Q: What does r2SCAN meta-GGA give for a (11-20) slab of La<sub>2</sub>MgSiO<sub>6</sub> (R-3, no. 148) (remark: may be polar)?
A: The specific surface energy is 2.61 J/m2.

Q: What does r2SCAN meta-GGA give for ReCN (P-3m1, no. 164)?
A: The ρ<sub>calc</sub> is 12.50 g/cm3 and the decomposition energy (negative if stable) is 178 meV/atom.

Q: What does r2SCAN+rVV10 give for KPO<sub>3</sub> (Pbcm, no. 57)?
A: The E<sub>f</sub> is -2.47 eV/atom.
As measured, KPO3 (monoclinic, P21/c) has a formation enthalpy of -1246 kJ/mol, or -2.583 eV/atom.

Q: What does r2SCAN+rVV10 give for MgTaSbO<sub>6</sub> (Pbcn, no. 60)?
A: The ρ<sub>calc</sub> is 7.05 g/cm3, the decomposition energy (negative if stable) is 10 meV/atom and the cohesive energy per atom is 5.93 eV/atom.

Q: What does HSE06 hybrid DFT give for ZrO2 (P42/nmc)?
A: The V/N is 11.2 Å^3/atom.
As measured, it has a volume of 11.16 Å³/atom (diffraction).

Task: estimate the r2SCAN+rVV10 result for Bi<sub>2</sub>WO<sub>7</sub> (P2, no. 3).
Answer: V/N 14.4 Å^3/atom

Task: estimate the vdW-DF-cx result for CdI2-type SiS<sub>2</sub> (P-3m1, no. 164).
Answer: calculated energy band gap 1.32 eV

Q: What does r2SCAN meta-GGA give for L12 CoNi<sub>3</sub>?
A: The bulk modulus B is 213 GPa.

Q: What does r2SCAN+rVV10 give for Ag<sub>3</sub>ScZrTe<sub>5</sub> (C2/m, no. 12)?
A: The E<sub>f</sub> is -0.70 eV/atom.

Task: estimate the r2SCAN meta-GGA result for Y2Zr2O7 (Pm).
Answer: calculated energy band gap 3.85 eV

Task: estimate the derived from diffusion Monte Carlo on cohesion (with LDA's fixed nodes) and from the RPA on formation and cohesion (on r2SCAN's orbitals) result for fluorite CaF<sub>2</sub>.
Answer: RPA underestimation of the cohesive energy 0.24 eV/atom

Task: estimate the r2SCAN meta-GGA result for Mn<sub>3</sub>ScO<sub>6</sub> (P1, no. 1).
Answer: V/N 10.5 Å^3/atom

Q: What does r2SCAN meta-GGA give for CuIn3Si2 (Pca21)?
A: The E<sub>f</sub> is 0.03 eV/atom.

Q: What does r2SCAN meta-GGA give for Be3SiB2 (P42/nmc)?
A: The bulk modulus B is 164 GPa.

Q: What does r2SCAN+U+rVV10 give for FeWCl<sub>5</sub> (Ama2, no. 40)?
A: The magnetic moment is 0.00 Bohr magnetons per atom.

Q: What does r2SCAN meta-GGA give for Sr<sub>7</sub>Ti<sub>2</sub>Ta<sub>4</sub>O<sub>21</sub> (P1, no. 1) (NM calculation)?
A: The E<sub>f</sub> is -3.34 eV/atom.

Task: estimate the r2SCAN meta-GGA result for WSi (P-6m2, no. 187).
Answer: E<sub>f</sub> -0.04 eV/atom

Q: What does r2SCAN meta-GGA give for GaSi<sub>2</sub> (C2/c, no. 15)?
A: The ρ<sub>calc</sub> is 3.45 g/cm3, the decomposition energy (negative if stable) is 39 meV/atom, the cohesive energy per atom is 4.02 eV/atom and the density of states at the Fermi energy is 0.11 per eV per atom.

Q: What does r2SCAN meta-GGA give for Zn<sub>3</sub>In<sub>2</sub>N<sub>4</sub> (I-4, no. 82)?
A: The ρ<sub>calc</sub> is 6.21 g/cm3, the decomposition energy (negative if stable) is 149 meV/atom and the cohesive energy per atom is 3.06 eV/atom.

Q: What does r2SCAN meta-GGA give for Sc3Ge (Pbcm) (remark: the magnetic order is undecided)?
A: The magnetic moment is 0.00 Bohr magnetons per atom.

Task: estimate the r2SCAN meta-GGA result for a (001) slab of LiZn<sub>2</sub>InTe<sub>4</sub> (I-42m, no. 121).
Answer: specific surface energy 0.39 J/m2

Task: estimate the r2SCAN+DMFT at 600 K with a fixed double counting result for Hf<sub>2</sub>Zr<sub>2</sub>Mn<sub>6</sub>InGa (R-3m, no. 166).
Answer: magnetic-ion contribution to the states at the poorer edge of the DMFT gap (0 if there is no gap or a wide band sets it) 0.00 %

Q: What does DD-r2SCANH give for α-LiMgP?
A: The calculated energy band gap is 2.63 eV.
In the lab, it shows an optical gap of 2.43 eV (taken as a direct gap, at an unstated temperature).

Q: What does r2SCAN meta-GGA give for Li4ZnTi8V4N17 (I4/m)?
A: The ρ<sub>calc</sub> is 4.97 g/cm3, the cohesive energy per atom is 5.68 eV/atom and the density of states at the Fermi energy is 0.202 per eV per atom.